DFT results

With PBEsol, we obtain for a 2D form of WMoS3Se (remark: without LO-TO splitting) a highest optical phonon frequency at Γ of 444 1/cm.
Calculations on Ni5Cu7 (Cmmm) with r2SCAN (remark: doubtful; without LO-TO splitting) yield a highest optical phonon frequency at Γ of 281 1/cm.
With PET-OMat-S (machine-learned potential), we obtain for MgSn4S2Te3 (I4/mmm) (remark: without LO-TO splitting) a highest optical phonon frequency at Γ of 184 1/cm.
Calculations on Cd5MgSTe5 (Pmm2) with PET-OMat-S (machine-learned potential) (remark: without LO-TO splitting) yield a highest optical phonon frequency at Γ of 267 1/cm.
With MACE-MPA-0 (machine-learned potential), we obtain for BaMn2PAs (I4mm) (remark: without LO-TO splitting) a highest optical phonon frequency at Γ of 327 1/cm.
With PET-OMat-S (machine-learned potential), we obtain for Y3Ga3Zn2N2 (R-3m) (remark: without LO-TO splitting) a highest optical phonon frequency at Γ of 510 1/cm.
Calculations on ThSnSe3 (P21/m) with MACE-MPA-0 (machine-learned potential) (remark: without LO-TO splitting) yield a highest optical phonon frequency at Γ of 176 1/cm.
With MACE-MPA-0 (machine-learned potential), we obtain for Na2Nb2Se3Te (P3m1) (remark: without LO-TO splitting) a highest optical phonon frequency at Γ of 275 1/cm.
Calculations on InAl3As3Bi (Amm2) with GFN1-xTB (tight binding) (remark: without LO-TO splitting) yield a highest optical phonon frequency at Γ of 359 1/cm.
With PBEsol, we obtain for MgIn2Se2Te2 (C2) (remark: without LO-TO splitting) a highest optical phonon frequency at Γ of 263 1/cm.
With PET-OMat-S+D3(BJ) (machine-learned potential), we obtain for C3H6Cl6Si3 (P-1) (under an applied pressure of 2 GPa) (remark: without LO-TO splitting) a highest optical phonon frequency at Γ of 3069 1/cm.
With GFN1-xTB (tight binding), we obtain for Ga6NP3As2 (Pm) (remark: without LO-TO splitting) a highest optical phonon frequency at Γ of 379 1/cm.
Calculations on SrAgTeBr (P4/nmm) with PET-OMat-S (machine-learned potential) (remark: without LO-TO splitting) yield a highest optical phonon frequency at Γ of 153 1/cm.
Calculations on 5H-BaCrO3 with SevenNet-0 (machine-learned potential) (remark: not the ground state; without LO-TO splitting) yield a highest optical phonon frequency at Γ of 569 1/cm.
Calculations on HfPd2In (P4/mmm) (+1.6% biaxial strain in the (001) plane) with r2SCAN (remark: without LO-TO splitting) yield a highest optical phonon frequency at Γ of 167 1/cm.
With MACE-MPA-0 (machine-learned potential), we obtain for TiZnGa (P63/mmc) (remark: without LO-TO splitting) a highest optical phonon frequency at Γ of 249 1/cm.
With r2SCAN, we obtain for NiLiAs (F-43m) (remark: without LO-TO splitting) a highest optical phonon frequency at Γ of 397 1/cm.
Calculations on Ti2Au2AlIn (P-4m2) with PBEsol (remark: without LO-TO splitting) yield a highest optical phonon frequency at Γ of 292 1/cm.
Calculations on Al4As3Sb (R3m) with PET-MAD-S 1.6 (machine-learned potential) (remark: without LO-TO splitting) yield a highest optical phonon frequency at Γ of 375 1/cm.
With PBEsol, we obtain for Rh2In2Sn (P-3m1) (remark: without LO-TO splitting) a highest optical phonon frequency at Γ of 201 1/cm.
Calculations on C6H22Br4N2Sn (P-1) with rVV10 (remark: without LO-TO splitting) yield a highest optical phonon frequency at Γ of 3092 1/cm.
With SevenNet-0 (machine-learned potential), we obtain for Zr2Mn6B (Fm-3m) (remark: without LO-TO splitting) a highest optical phonon frequency at Γ of 588 1/cm.
Calculations on LiHS (Pmc21) with PBEsol (remark: without LO-TO splitting) yield a highest optical phonon frequency at Γ of 2571 1/cm.
Calculations on AgPt2CoAl4 (Cmmm) with SevenNet-l3i5 (machine-learned potential) (remark: doubtful: it relaxed to a cell whose proportions differ from the given one's by over 8%; without LO-TO splitting) yield a highest optical phonon frequency at Γ of 320 1/cm.
Calculations on hexagonal diamond Si (P63/mmc) with GFN1-xTB (tight binding) (remark: without LO-TO splitting) yield a highest optical phonon frequency at Γ of 439 1/cm. In the lab, it shows a highest zone-centre phonon of 516 cm⁻¹ (4-layer polytype, powder, Raman at room temperature).
Calculations on SrMg2AgSi (I4mm) with SevenNet-0 (machine-learned potential) (remark: without LO-TO splitting) yield a highest optical phonon frequency at Γ of 241 1/cm.
Calculations on Pb3MnBi2O9 (P-3m1) with CHGNet 0.3.0 (machine-learned potential) (remark: without LO-TO splitting) yield a highest optical phonon frequency at Γ of 535 1/cm.
Calculations on Hg5ZnS2Te4 (P3m1) with Stillinger-Weber (force field) (remark: without LO-TO splitting) yield a highest optical phonon frequency at Γ of 388 1/cm.
Calculations on TiTaMoIr (F-43m) with PET-OMat-S (machine-learned potential) (remark: without LO-TO splitting) yield a highest optical phonon frequency at Γ of 242 1/cm.
With rVV10, we obtain for C8H5NiS5 (P21) (under an applied pressure of 6 GPa) (remark: without LO-TO splitting) a highest optical phonon frequency at Γ of 3224 1/cm.
Calculations on Sn3Si4Ge7 (R3m) (R3m ordering, 29% unlike pairs) with PET-OMat-S (machine-learned potential) (remark: without LO-TO splitting) yield a highest optical phonon frequency at Γ of 374 1/cm.
Calculations on CS2 (P42/mnm) (under an applied pressure of 4 GPa) with r²SCAN+D3(BJ) (remark: without LO-TO splitting) yield a highest optical phonon frequency at Γ of 1546 1/cm. In the lab, CS2 (Cmce) at ambient pressure shows a highest zone-centre phonon of 1530 cm⁻¹ (ATR infrared).